Calculated properties

According to r2SCAN, a ZrZnGe<sub>2</sub>(001) slab (#129) has a surface energy γ of 1.24 J m-2.
At the RPA on RPBE's orbitals, for r2SCAN's lowest face level, B11 ZrAg (P4/nmm) shows an E<sub>surf</sub> (RPA) of 1.52 J m-2.
According to r2SCAN, Sc23Al40AsO96 (C222) has a ΔE<sub>f</sub> of -3.44 eV atom⁻¹.
At the DD-r2SCANH with spin-orbit coupling level, Bi<sub>3</sub>ScO<sub>6</sub> (#148) shows a minimum direct energy gap less the fundamental gap with the dielectric-dependent hybrid DD-r²SCANH of 0.12 eV.
According to r2SCAN, the neutral Pd vacancy in Ti<sub>2</sub>FePd<sub>9</sub> (#123) (in the palladium-rich limit) has an E<sub>form</sub> of 1.86 eV.
According to HSE06, Sr<sub>2</sub>HfS<sub>4</sub> (#55) has a magnetization M of 0.00 μ_B/atom.
According to HSE06, LiSc(SeO4)2 (I-4) has a calculated E<sub>g</sub> of 5.36 eV.
At the r2SCAN level, Fe<sub>4</sub>CoGe<sub>2</sub> (#166) shows a volume of 12.1 A^3/atom.
According to r2SCAN, HfMnSi2 (Pbam) (no spin) has a calculated E<sub>g</sub> of 0.00 eV.
According to PBEsol, the (211) surface of Hf2Si (I4/mcm) has a surface energy γ of 2.33 J m-2.
According to r2SCAN, SrNiGe (#62) has a volume of 22.5 A^3/atom. Experiment gives it a volume of 22.71 Å³/atom (293 K, diffraction).
According to the study of adsorption in HSE06+D4 (starting from r2SCAN's structures), a Mg<sub>6</sub>Ni(110) slab (#63) has an adsorption energy ΔE_Cl calculated with HSE06+D4 of -2.13 eV, an OH adsorption energy (HSE06+D4) of -1.78 eV and an E<sub>ads</sub>(Cl) − E<sub>ads</sub>(OH) (HSE06+D4) of -0.352 eV.